Computed values

We ran MS0 on WTa (P4/nmm, #129) and found that its volume per atom is 16.4 Å^3/atom.
We ran HISS on Heusler HfPd2Sn (Fm-3m) and found that its volume per atom is 17.5 Å^3/atom.
When Zn6TiSc2 (P6/mmm, #191) is calculated with DFT (PBEsol), the volume per atom is 15.9 Å^3/atom.
We ran r2SCAN+D3(BJ) on RhSb3Se6S2 (C2/m, #12) and found that its volume per atom is 24.2 Å^3/atom.
When CuPtLa2Mg4 (Amm2, #38) is calculated with r2SCAN meta-GGA, the volume per atom is 23.4 Å^3/atom.
When Ga2AuSc3 (P4/mmm, #123) is calculated with PET-OMat-S (machine-learned potential), the volume per atom is 19.3 Å^3/atom.
We ran rev-vdW-DF2 on ZrS2IBr (P-1, #2) and found that its volume per atom is 28.4 Å^3/atom.
We ran PET-OMat-S+D3(BJ) (machine-learned potential) on In2GaScN4 (Pm, #6) and found that its volume per atom is 14.3 Å^3/atom.
We ran DFT (PBEsol) on ZnCdMgSe3 (Imm2, #44) and found that its volume per atom is 25.5 Å^3/atom.
We ran r2SCAN meta-GGA on VLaSrO4 (Cmcm, #63) and found that its volume per atom is 13.4 Å^3/atom.
When Al2MgBaSi (Imm2, #44) is calculated with DFT (PBEsol), the volume per atom is 23.0 Å^3/atom.
When GaIn2ScO6 (R3, #146) is calculated with vdW-DF, the volume per atom is 12.7 Å^3/atom.
We ran r2SCAN meta-GGA on MgCd3S2Te2 (Cm) and found that its volume per atom is 29.2 Å^3/atom.
We ran DFT (PBEsol) on MgLiBN2 (I-4m2, #119) and found that its volume per atom is 12.6 Å^3/atom.
We ran r2SCAN meta-GGA on Zr5Se4 (I4/m, #87) and found that its volume per atom is 22.2 Å^3/atom.
We ran HISS on Al6NiCuTi4 (P-3m1, #164) (remark: doubtful) and found that its volume per atom is 14.9 Å^3/atom.
We ran r2SCAN meta-GGA on Sc4SiGe3O14 (R-3m, #166) and found that its volume per atom is 9.9 Å^3/atom.
When HgAg2Pd4 (Immm, #71) is calculated with HSE06 hybrid DFT, the volume per atom is 16.4 Å^3/atom.
We ran MACE-MPA-0 (machine-learned potential) on ZnAg4Sr (P-6m2, #187) and found that its volume per atom is 22.1 Å^3/atom.
When Mg3BN3 (P63/m) is calculated with r2SCAN+D4, the volume per atom is 10.0 Å^3/atom. When Mg3BN3 (P63/mmc) is measured, the volume is 12.46 Å³/atom (diffraction).
When ZnMg2O3 (Cmc21, #36) is calculated with DFT (PBEsol), the volume per atom is 11.9 Å^3/atom.
We ran r2SCAN meta-GGA on CoMgGe (P4/nmm, #129) and found that its volume per atom is 15.2 Å^3/atom.
We ran rVV10 on Hf3S3Se2Te (R3, #146) and found that its volume per atom is 25.4 Å^3/atom.
We ran r2SCAN meta-GGA on SrRhPdP2 (I-4m2) and found that its volume per atom is 17.1 Å^3/atom.
When CdRb2K2P2 (R3m, #160) is calculated with DFT (PBEsol), the volume per atom is 37.2 Å^3/atom.
We ran HISS on VZn5Pt3 (Imm2) (remark: doubtful: the cell isn't fully relaxed) and found that its volume per atom is 14.5 Å^3/atom.
We ran DFT (PBEsol) on BiO2 (C2/c, #15) and found that its volume per atom is 14.1 Å^3/atom. In the lab, it shows a volume of 13.98 Å³/atom (diffraction).
When ZnBeS2 (Pmn21, #31) is calculated with r2SCAN meta-GGA, the volume per atom is 16.8 Å^3/atom.
When AuCa2AsO6 (C2/m, #12) is calculated with MACE-MPA-0 (machine-learned potential), the volume per atom is 12.9 Å^3/atom.
We ran HSE06 hybrid DFT on In4P3As (P3m1, #156) and found that its volume per atom is 26.4 Å^3/atom.
We ran DFT (PBEsol) on CuScB (Cmcm, #63) and found that its volume per atom is 12.2 Å^3/atom.
We ran HSE06 hybrid DFT on Hf3Pd2Al3 (P-62m) and found that its volume per atom is 18.4 Å^3/atom.